Computed values

Compound  Symmetry  Functional  Remark  Atomic volume [Å³/atom]  measured
SrGe₂  P3̄m1, no. 164  DFT-r2SCAN  -  25.4  volume = 25.11 Å³/atom (diffraction)
InCl₃  C2/m, no. 12  r²SCANh  -  28.0  -
PdSe  P42/mbc  PBE0  -  19.9  volume = 19.50 Å³/atom (153 K, diffraction)
GdRh₂  Fd3̄m, no. 227  DFT-PBE  -  18.1  -
Gd(NO₃)(OH)₂  P2₁, no. 4  DFT-HSE06  -  10.3  volume = 10.11 Å³/atom (296 K, diffraction)
rhombohedral TiF3  R-3c  HSE06+D3  -  13.6  volume = 14.53 Å³/atom (diffraction)
Nb₅Si₃  I4/mcm, no. 140  BEEF-vdW  -  16.2  volume = 16.03 Å³/atom (diffraction)
6H-B Ba₃NiSb₂O₉  -  DFT (LDA)  -  13.3  volume = 14.15 Å³/atom (diffraction)
jamesonite Pb₄FeSb₆S₁₄  -  revPBE+D3  D3 may have made this false  22.8  volume = 24.14 Å³/atom (diffraction)
columbite NiNb₂O₆  -  r²SCANh  -  11.1  volume = 11.09 Å³/atom (diffraction)
Li₂TiGeO₅  P4/nmm, no. 129  DFT-PBEsol  -  10.7  -
tetragonal BiOI  P4/nmm  rev-vdW-DF2  -  24.8  volume = 24.34 Å³/atom (295 K, diffraction)
tetragonal KN₃  -  DFT-r2SCAN  -  16.3  volume = 16.62 Å³/atom (diffraction)
cubic TiC  -  rVV10  -  10.3  volume = 10.13 Å³/atom (diffraction)
lacunar spinel GaMo₄S₈  F4̄3m, no. 216  OFR2  -  17.7  volume = 17.77 Å³/atom (diffraction)
CoSn-type RhPb  -  optB88-vdW  -  21.6  volume = 20.61 Å³/atom (diffraction)
FeGe(OH)₆  P1, no. 1  r²SCAN+U  -  7.6  -
thenardite-type Cd₂SiO₄  -  optB88-vdW  -  12.8  -
ThCr2Si2-type BaPd₂As₂  -  RPBE  -  22.4  -
KPb₂Cl₅  P2₁/c, no. 14  BEEF-vdW  -  30.3  volume = 27.44 Å³/atom (diffraction)
Hf2InC MAX phase  P63/mmc  r²SCAN+D3  -  17.4  -
tetragonal ADA (NH₆AsO₄)  -  DFT-HSE06  -  9.7  volume = 9.53 Å³/atom (diffraction)
zinc-blende BeS  F4̄3m, no. 216  MS2  -  14.3  -
Na₂W₂O₇  Cmce, no. 64  B3LYP  -  15.0  volume = 14.36 Å³/atom (diffraction)